{"compound": "ordered MgS₀.₂Te₀.₈", "space_group": "I4̄m2", "method": "HSE06", "calculated direct band gap [eV]": 3.011}
{"compound": "Ru₂C", "space_group": "Pnnm", "method": "r²SCAN", "density of electronic states g(E) within roughly 0.4 eV on either side of the Fermi level [states/eV per atom]": 0.919}
{"compound": "3R graphite (C)", "system": "+3.38% shear strain between [1-100] and [11-20]", "method": "BEEF-vdW", "lowest Γ-point phonon frequency excluding acoustic modes (imaginary reported as negative) [cm-1]": 859.1}
{"compound": "La₄Au₂Zn₃Ag₃", "space_group": "Fmm2", "method": "rMS-RPBEl", "remark": "doubtful: it includes the strain energy of another functional's geometry", "La₂AuAg₃–La₂AuZn₃ mixing energy (Pmm2 endmembers as reference) [meV atom⁻¹]": -17.97}
{"compound": "ZnGaAlS₂O₂", "space_group": "C2", "method": "r²SCAN", "direction-averaged hole mass mh (harmonic mean) [m0]": 0.705, "max. Γ phonon freq. (computed cell) [cm-1]": 705.1, "ZnGaAlS₄–ZnGaAlO₄ mixing energy (I4̄ endmembers as reference) [meV atom⁻¹]": 75.47}
{"compound": "Sc₃PdAg₂", "space_group": "P4/mmm", "method": "PET-OMat-S (machine-learned potential)", "isotropic shear modulus μ (Hill approximation) [GPa]": 27.44, "E_Hill [GPa]": 74.43, "C11 [GPa]": 106.9, "C12 [GPa]": 74.63, "C13 [GPa]": 76.98, "C33 [GPa]": 103.9}
{"compound": "RbKSeS", "space_group": "P3m1", "method": "WC", "calculated bandgap [eV]": 0.92}
{"compound": "KRbMg₃GeP₄", "space_group": "P2", "system": "+1.2% uniaxial strain along [001]", "method": "r²SCAN", "V/N [Å3/atom]": 25.4}
{"compound": "gamma-TeO₂", "system": "-3.6% uniaxial strain along [100]", "lab value": "unstrained TeO2 (P41212): optical gap 3.5 eV", "method": "revPBE0", "calculated bandgap [eV]": 4.98}
{"compound": "AlScZr₂", "space_group": "P4mm", "method": "LAK", "density of electronic states g(E) within roughly 0.2 eV on either side of the Fermi level [states/eV per atom]": 0.850, "mean Fermi velocity ⟨vF⟩ [10⁵ m/s]": 2.904}
{"compound": "Rb2CdGeS4", "space_group": "I-4", "method": "SCAN+rVV10", "V/N [Å3/atom]": 27.9}
{"compound": "15R-ZnS", "space_group": "R3m", "system": "-4.5% uniaxial strain along [1-100]", "lab value": "unstrained ZnS (F-43m): highest zone-centre phonon 277 cm⁻¹ (Raman scattering at room temperature)", "method": "PBEsol", "remark": "without LO-TO splitting", "highest-frequency Γ mode without LO–TO splitting [cm-1]": 345}
{"compound": "Mg3Zn2O5", "space_group": "Immm", "method": "r²SCAN", "E_form [eV atom⁻¹]": -2.45}
{"compound": "CsAlTe₂", "space_group": "I4/mcm", "method": "evGW@r²SCAN", "calculated direct band gap [eV]": 3.876}
{"compound": "EuB2", "space_group": "I4/mmm", "method": "PET-OMat-S (machine-learned potential)", "remark": "not the ground state", "C11 [GPa]": 60.43, "C12 [GPa]": 65.30, "C13 [GPa]": -12.16, "C33 [GPa]": 178.2, "C44 [GPa]": -81.46}
{"compound": "InScAl₃N₅", "space_group": "R3m", "system": "-2.4% uniaxial strain along [0001]", "method": "r²SCAN", "unit-cell parameter a [angstrom]": 3.260, "lattice parameter c [angstrom]": 39.25, "volumetric mass density [g/cm³]": 4.285, "average nearest-neighbour interatomic distance [angstrom]": 1.925, "smallest first-neighbour distance of scandium [angstrom]": 2.022, "maximum distance from Sc to its first-shell neighbors [angstrom]": 2.102}
{"compound": "HfCrC", "space_group": "P3m1", "method": "rMS-RPBEl", "magnetic moment per atom [μB/atom]": 0.58}
{"compound": "SmIr2Si2", "space_group": "I4/mmm", "method": "LDA+U", "density of electronic states g(E) within roughly 0.2 eV on either side of the Fermi level [states/eV per atom]": 0.554, "near-EF spin polarization [%]": 40.37, "largest atomic spin magnetic moment [Bohr magnetons]": 5.617}
{"compound": "Ti₃Mo₃Ge₂Si", "space_group": "P6̄2m", "system": "+2% uniaxial strain along [0001], other dimensions held", "method": "r²SCAN", "density of electronic states g(E) within roughly 0.2 eV on either side of the Fermi level [states/eV per atom]": 0.823, "strain energy per atom [meV atom⁻¹]": 5.205, "uniaxial stress σ (positive in tension) [GPa]": 5.153}
{"compound": "BeCu2Br4", "space_group": "I-42m", "method": "PBEsol", "V/N [Å3/atom]": 22.9}
{"compound": "Ba₂AgAs", "space_group": "Fm3̄m", "method": "HSE06", "calculated bandgap [eV]": 0.51}
{"compound": "ScTaO₄", "space_group": "C2/c", "system": "on the lattice of YTaO4", "method": "r²SCAN", "lowest Γ-point phonon frequency excluding acoustic modes (imaginary reported as negative) [cm-1]": 64.34, "⟨ε∞⟩": 4.856, "long-wavelength index of refraction (isotropic average)": 2.204}
{"compound": "GaAl₂N₃", "space_group": "P3̄m1", "system": "at 12 GPa", "lab value": "GaAl2N3 (alloy, P63mc): band gap 4.87 eV (film, optical transmittance and reflectance)", "method": "LDA", "calculated direct band gap [eV]": 4.224}
{"compound": "Zn3SeTe2", "space_group": "Pmm2", "method": "Stillinger-Weber (force field)", "remark": "without LO-TO splitting", "highest-frequency Γ mode without LO–TO splitting [cm-1]": 310}